ZnPtF₆ in R-3, no. 148 by GGA-PBEsol => volume per atom 12 Å^3/atom; vs experiment: volume 12.37 Å³/atom (diffraction)
CaLaAuCd in F-43m, no. 216 by r²SCAN => volume per atom 27 Å^3/atom
CoPd5Si3 in I-4m2 by r²SCAN+rVV10 => volume per atom 15 Å^3/atom
Ru₂Al₃ in I4/mmm, no. 139, under 5 GPa by GGA-PBEsol => volume per atom 13 Å^3/atom
Al₂B₅N₄As₃ in Imm2, no. 44 by GGA-PBEsol => volume per atom 12 Å^3/atom
Cu₂GeO₃ in Cm, no. 8 by GGA-PBEsol => volume per atom 11 Å^3/atom
PbVS₃ in Cmc2₁, no. 36, AFM, alternating (001) planes by GGA-PBEsol => volume per atom 22 Å^3/atom
ZrTi₂Si₂ in P4/mbm, no. 127, uniaxial strain ∥ [001]: -2% by GGA-PBEsol => volume per atom 16 Å^3/atom
Zr₄NiGaN₂ in P-6m2, no. 187, (0001) in-plane biaxial strain of +1.5% by SOGGA => volume per atom 15 Å^3/atom
ordered Sn₀.₅Ge₀.₅O₂ in I-4m2, no. 119 by HSE => volume per atom 12 Å^3/atom
InGa₆Sb₅As₂ in R3m, no. 160 by r²SCAN => volume per atom 28 Å^3/atom
LiH₃O₂ in C2/m, no. 12, (001) in-plane biaxial strain of +0.75% by r²SCAN+D3(BJ) => volume per atom 7 Å^3/atom; vs experiment: unstrained LiH3O2 (C2/m): volume 7.59 Å³/atom (diffraction)
ordered Ag₂In₀.₅Ga₀.₅ in Cmcm, no. 63, (100) in-plane biaxial strain of -1.5% by HSE12s => volume per atom 18 Å^3/atom
SnHfGe₂ in Pmc2₁, no. 26 by GGA-PBEsol => volume per atom 23 Å^3/atom
Co₅Pb in Cmmm, no. 65, in the ferromagnetic phase by r²SCAN (remark: doubtful: it relaxed to a cell whose proportions differ from the given one's by over 8%) => volume per atom 13 Å^3/atom
Rb2O8IBr in I-4m2, at 5 GPa by GGA-PBEsol => volume per atom 16 Å^3/atom
Au₄InSb₃ in Cmmm, no. 65, (010) in-plane biaxial strain of -0.75% by BEEF-vdW => volume per atom 24 Å^3/atom
SnCdTeSe in P4/mmm, at 2 GPa by r²SCAN => volume per atom 27 Å^3/atom
K₂SI₃Br₃ in Fmm2, no. 42 by LDA => volume per atom 30 Å^3/atom
KAlSeTe in I2₁2₁2₁, no. 24 by HSE => volume per atom 33 Å^3/atom
Cs₂TlAlCl₆ in P4/mmm, no. 123 by PET-OMAD-S (machine-learned potential) => volume per atom 31 Å^3/atom
AuCu3-type PuAl₃ by r²SCAN => volume per atom 19 Å^3/atom
Pb₃CdSSe₃ in P4mm, no. 99, (001) in-plane biaxial strain of -1% by r²SCAN => volume per atom 27 Å^3/atom
Zr7Cr6 in R-3m by MACE-MPA-0 (machine-learned potential) => volume per atom 18 Å^3/atom
NiO in R3m, no. 160 by GGA-PBEsol => volume per atom 11 Å^3/atom; vs experiment: NiO (Fm-3m): volume 9.08 Å³/atom (diffraction)
C₄H₉N₅ in C2/c, no. 15 by optB88-vdW => volume per atom 8 Å^3/atom; vs experiment: volume 8.69 Å³/atom (150 K, diffraction)
Co₂AlSi in Fm-3m, no. 225, nonmagnetic calculation by HSE => volume per atom 11 Å^3/atom
Ni₅Co₂Sn in I4/mmm, no. 139, under 2.5 GPa by HSE03 (remark: doubtful) => volume per atom 12 Å^3/atom
Mg₃La₄Sn in R-3m, no. 166 by MACE-MPA-0 (machine-learned potential) => volume per atom 31 Å^3/atom
CdInBiTe in R3m, no. 160 by PBEsol0 => volume per atom 35 Å^3/atom
BaAgSeF in P4/nmm, no. 129 by r²SCAN => volume per atom 22 Å^3/atom
ZrTiSnS₆ in P3m1, no. 156 by r²SCAN+rVV10 => volume per atom 22 Å^3/atom